M-fergusonite samarium niobate | r²SCANh | mean atomic volume: 12.9 Å³/atom
beryllonite (sodium beryllium phosphate) (space group #14) | DFT (PBEsol) | mean atomic volume: 10.8 Å³/atom [expt.: volume = 10.74 Å³/atom (diffraction)]
monoclinic gallium telluride (space group #12) | revPBE (remark: it relaxed far from the starting structure) | mean atomic volume: 45.4 Å³/atom [expt.: volume = 29.94 Å³/atom (diffraction)]
MnWO4 (space group P2/c) | optB86b-vdW | mean atomic volume: 11.3 Å³/atom [expt.: volume = 11.58 Å³/atom (diffraction)]
thallium vanadium sulfide (Tl3VS4) (space group #217) | PBE0 | mean atomic volume: 27.8 Å³/atom [expt.: volume = 26.41 Å³/atom (diffraction)]
BiCu3S3 (space group P212121) | r²SCAN+rVV10 | mean atomic volume: 18.6 Å³/atom [expt.: volume = 19.26 Å³/atom (diffraction)]
Nb2K4S11 (space group #29) | optB86b-vdW | mean atomic volume: 25.4 Å³/atom [expt.: volume = 25.87 Å³/atom (293 K, diffraction)]
B1 potassium chloride | revPBE+D3 | mean atomic volume: 31.6 Å³/atom [expt.: volume = 30.94 Å³/atom (diffraction)]
KInTe2O6 (space group #62) | optB86b-vdW | mean atomic volume: 15.9 Å³/atom [expt.: volume = 16.01 Å³/atom (298 K, diffraction)]
fluorite uranium dioxide | r²SCAN+U | mean atomic volume: 13.8 Å³/atom [expt.: volume = 13.63 Å³/atom (diffraction)]
D024 Ni3Ti | vdW-DF3-opt2 | mean atomic volume: 11.5 Å³/atom [expt.: volume = 11.67 Å³/atom (diffraction)]
fluorite calcium fluoride | DFT (PBE) | mean atomic volume: 13.9 Å³/atom [expt.: volume = 13.58 Å³/atom (diffraction)]
potassium periodate (KIO4) (space group #88) | PBE+D3 | mean atomic volume: 17.6 Å³/atom [expt.: volume = 17.49 Å³/atom (diffraction)]
B11 AgZr | revPBE | mean atomic volume: 20.7 Å³/atom [expt.: volume = 19.85 Å³/atom (diffraction)]
chalcopyrite ZnSnAs2 (space group I-42d) | optB88-vdW | mean atomic volume: 26.1 Å³/atom [expt.: volume = 25.04 Å³/atom (diffraction)]
Co3CeB2 (space group #191) | rVV10 | mean atomic volume: 11.3 Å³/atom [expt.: volume = 11.23 Å³/atom (diffraction)]